According to PET-OMat-S (machine-learned potential), rock-salt SnSe has a volume of 28 Å3/atom. Measurements on SnSe (Fm-3m) find a volume of 27.27 Å³/atom (diffraction).
According to PBE+D3, As replacing Se (site 3 of 3) in In2Ga2SSe3 [P3m1, no. 156] (8.33% As) has a computed occupied-unoccupied gap of 0.000 eV.
At the HSE06 level, ordered Bi2S1.5Te1.5 [Cm, no. 8] shows a computed widest gap in the density of states around E_F of 0.558 eV and a computed occupied-unoccupied gap of 0.558 eV. In experiments on Bi2S1.5Te1.5 (alloy, R-3m), the band gap is 0.2 eV (ARPES at 10-80 K).
At the LDA level, a neutral Bi monovacancy (site 1 of 3) in a sheet of Bi3SbTe6 (20-atom cell, from the pure elements) (remark: doubtful: it includes the strain energy of another functional's geometry) shows a formation enthalpy of 2.2 eV.
According to r2SCAN+D3(BJ), a neutral S-on-Mo antisite defect in TiMoS3Se [P3m1, no. 156] (24-atom cell) has a mean radial displacement of the defect's first coordination shell (positive outward) of 0.085 angstrom and a largest displacement magnitude among host-lattice atoms of 0.126 angstrom.
At the PBE level, P substituting for O (site 3 of 4) in HfSn3O8 [Pmmm] (1 in 16) shows a cell length a of 3.250 angstrom, a lattice parameter b of 6.890 angstrom, a c-axis length of 7.152 angstrom, an average nearest-neighbor distance at the 3-coordinate dopant site of 2.420 angstrom and a change in average atomic volume of 5.456 %.
At the r2SCAN level, the (111) facet of fcc Cu (12.6 Å film) shows a mean density of states in a window of roughly ±0.2 eV centred on E_F of 0.304 states/eV per atom.
At the r2SCAN level, ordered Sc0.5In0.5N [Pmn2_1, no. 31] shows a cell length a of 3.502 angstrom, a lattice parameter b of 6.940 angstrom and a c-axis length of 4.934 angstrom.
At the PBE level, Sr4Au4AsPBi2 [Imm2, no. 44] (remark: doubtful: it includes the strain energy of another functional's geometry) shows an enthalpy of mixing ΔH_mix from the P-6m2 end members Sr2Au2AsBi and Sr2Au2PBi of -1.390 meV per atom.
At the PBEsol level, a (100) film of SnO2 (about 7 Å thick, with Se for the outermost O) shows a computed bandgap energy of 0.0 eV.
According to rev-vdW-DF2, alpha-MoCl3 [C2/m, no. 12] has a computed bandgap energy of 0.3 eV.
At the r2SCAN level, a neutral C monovacancy (next to 2 Al, 2 Hf and 2 Zr) in HfZr2AlC4 [Pmmm, no. 47] (32-atom cell) shows a mean density of states in a window of roughly ±0.4 eV centred on E_F of 0.209 states/eV per atom.